DFT results

θ-Al2Cu [I4/mcm], Ag substituting for Cu, 1 in 8 by r²SCAN => lattice constant a 6.032 Å, lattice constant c 4.866 Å, mean distance from the doped site to its 10 nearest neighbours 2.618 Å, change in volume per atom 2.564 %
FeSi-type CrSi by PBEsol => lattice constant a 4.547 Å, density 5.657 g/cm³, mean distance to the nearest neighbour 2.285 Å, shortest distance between two atoms 2.285 Å [observed: a = 4.62 Å (B20 (FeSi type)), density 5.38 g/cm³ (B20)]
Al₂InScN₄ [P3m1] by r²SCAN => lattice constant a 3.310 Å, lattice constant c 10.69 Å
geikielite (MgTiO3) [R-3] by r²SCAN => lattice constant a 5.054 Å, lattice constant c 13.88 Å, density 3.900 g/cm³, mean distance to the nearest neighbour 1.900 Å, shortest distance between two atoms 1.864 Å [observed: a = 5.054, c = 13.905 Å (geikielite, powder, 298 K, after cooling from 890 C, X-ray diffraction), density 4 g/cm³ (hexagonal, approximate)]
cadmium thiogallate (Ga₂CdS₄), Br_S, site fraction 1/20 by PBEsol => lattice constant a 5.582 Å, lattice constant c 10.26 Å, mean distance from the doped site to its 3 nearest neighbours 2.648 Å, change in volume per atom 2.936 %
SnInO₃Br [Pmmm] by PBEsol => lattice constant a 3.595 Å, lattice constant b 4.005 Å, lattice constant c 6.595 Å
PtPdSi2 [Pmc21] by PBEsol => lattice constant a 3.537 Å, lattice constant b 5.994 Å, lattice constant c 5.546 Å, density 10.10 g/cm³, mean distance to the nearest neighbour 2.424 Å, shortest distance between two atoms 2.409 Å
CrB-type CaSi by PBEsol => lattice constant a 4.481 Å, lattice constant b 10.65 Å, lattice constant c 3.867 Å, density 2.453 g/cm³, mean distance to the nearest neighbour 2.742 Å, shortest distance between two atoms 2.431 Å [observed: a = 4.59, b = 10.795, c = 3.91 Å (diffraction, on the paper's own axes), density 2.32 g/cm³ (orthorhombic)]
Be₂K₂AsP [P6̄m2] by PBEsol => lattice constant a 3.792 Å, lattice constant c 10.22 Å
cubic SrTiO3 [Pm-3m], Bi substituting for Ti, 1 in 8 by PBE => lattice constant a 3.995 Å, mean distance from the doped site to its 6 nearest neighbours 2.127 Å, change in volume per atom 4.521 %
Hf3WAl2C2 [P3m1], Si substituting for C (next to 3 Hf and 3 W), 1 in 8 by PBEsol => lattice constant a 3.224 Å, lattice constant c 14.07 Å, mean distance from the doped site to its 6 nearest neighbours 2.408 Å, change in volume per atom 3.449 %
SiGe [P3m1], As_Ge (site 2 of 6), site fraction 1/18 by LDA => lattice constant a 3.882 Å, lattice constant c 19.19 Å, mean distance from the doped site to its 4 nearest neighbours 2.416 Å, change in volume per atom 0.224 %
Nb₂LiNaBr₁₂ [Pc], S_Br (site 4 of 12), site fraction 1/24 by PBE+D3(BJ) => lattice constant a 6.642 Å, lattice constant b 7.182 Å, lattice constant c 19.34 Å, mean distance from the doped site to its nearest neighbour 2.151 Å, change in volume per atom 0.338 %
Ga₈Te₃Se₃S₂ [P3m1] by PBE+D3(BJ) => lattice constant a 3.856 Å, lattice constant c 32.09 Å
Co₂MoB₄, (001) slab, roughly 12 angstroms thick by PBEsol => lattice constant a 3.006 Å, lattice constant b 3.031 Å, mean distance to the nearest neighbour 1.923 Å, height between the outermost atoms 10.59 Å
gray antimony (Sb), As_Sb, site fraction 1/32 by PBE => lattice constant a 4.361 Å, lattice constant c 11.54 Å, mean distance from the doped site to its 3 nearest neighbours 2.771 Å, change in volume per atom -0.878 %